Simulation summary

revPBE run on HfNi4As2, thin film exposing the (001) face, about 8 Å thick, orientation given in the ordered crystal's axes, with iron in place of the outermost nickel finished: total magnetic moment per atom = 0.82 μB/atom
PBEsol run on SrEuSi2Ge2 in Imm2 finished: average distance from Si to its 3 nearest neighbors = 2.424 angstrom
PET-OMAD-S (machine-learned potential) run on MgCdAl2In2S8 in Imm2 finished: incompressibility = 74 GPa
PBEsol run on VSi2, (0001) film, about 11 Å thick (remark: doubtful) finished: calculated band gap = 0.00 eV
PBEsol run on MoRu(11-20) in P-6m2, 5.5 Å thick finished: mean density of states in a window of roughly ±0.2 eV centred on EF = 1.158 states/eV per atom
PBEsol run on InAl2P2As in P3m1, neutral In on the As site (In_As), supercell size: 54 atoms, reference: pure elements (remark: doubtful) finished: E_form = 3.17 eV
PBEsol run on TiTaC, thin film exposing the (11-20) face, thickness ~9 Å, Al replacing the outermost Ta atoms finished: mean density of states in a window of roughly ±0.2 eV centred on EF = 0.593 states/eV per atom
PBE run on 3R-silver chromite(10-10), 5.2 Å thick (remark: not the ground state) finished: average nearest-neighbor distance = 1.924 angstrom, extent of the slab's atomic coordinates along the surface normal = 4.903 angstrom, smallest interatomic separation = 1.681 angstrom
PBEsol run on SrIrP in P213, neutral Ir vacancy, 24-atom cell finished: mean radial shift ⟨Δr⟩ of the defect's first neighbours (negative if inward) = 0.054 angstrom, displacement d_max of the most displaced host atom = 0.091 angstrom
PBE run on AuCuSnBi in P3m1, (11-20) surface, 6.7 Å film finished: surface energy γ = 0.56 J/m2
PBE+D3(BJ) run on Sn2Ge2S7Se in P3m1 finished: density = 4.477 g/cc, average nearest-neighbor distance = 2.517 angstrom, unit-cell parameter a = 3.560 angstrom, lattice constant c = 23.18 angstrom, average distance from Sn to its 6 nearest neighbors = 2.580 angstrom, average distance from Ge to its 6 nearest neighbors = 2.463 angstrom
SevenNet-0 (machine-learned potential) run on rutile tin dioxide(100), 9.5 Å thick finished: surface energy γ = 1.03 J/m2
PBEsol run on SnSi5 in P3m1, substitutional In on the Sn site (In_Sn), 1 out of 4 finished: substitutional energy = 0.36 eV
r²SCAN run on Al3InSb4 in P-43m finished: mean atomic volume = 30.8 Å³/atom
PBEsol run on Ag9Au5 in P3m1, substitutional Hg on the Au site (Hg_Au) (site 4 of 5), 6.67% Hg doping (remark: doubtful) finished: mean density of states in a window of roughly ±0.4 eV centred on EF = 0.270 states/eV per atom
revPBE run on WMoSi4 in Cmmm, neutral Si on the Mo site (Si_Mo), cell size N_atoms = 36 finished: mean density of states in a window of roughly ±0.4 eV centred on EF = 0.238 states/eV per atom
r²SCAN run on Cd4S2SeTe in Pm, neutral Se on the Te site (Se_Te), supercell size: 32 atoms, reference: pure elements finished: E_form = -0.56 eV
PBEsol run on TiNbC2 in R-3m finished: mean density of states in a window of roughly ±0.2 eV centred on EF = 0.310 states/eV per atom, average vF = 6.214 10⁵ m/s
PBE run on PdSeS(010) in P2_1/c, 11.4 Å thick finished: calculated band gap = 0.00 eV; vs lab value: bulk PdSeS (alloy, Pbca): band gap = 0.65 eV
PBEsol run on BaSrGa3Al(11-20) in P3m1, 8.8 Å thick finished: mean density of states in a window of roughly ±0.2 eV centred on EF = 0.796 states/eV per atom
PBE run on Fe2PtPd(110) in P4/mmm, 7.7 Å thick finished: surface energy γ = 1.96 J/m2
PBEsol run on YFeNi2Pt2 in Amm2 finished: total magnetic moment per atom = 0.58 μB/atom
optB88-vdW run on Bi2PV3C6, 2D form (remark: doubtful: it includes the strain energy of another functional's geometry) finished: mixing energy relative to isostructural BiVC2 and PVC2 sheets = -73.21 meV atom⁻¹
PBE run on MgZn5O6(10-10) in P31m, 14.8 Å thick finished: electron affinity χ = 4.83 eV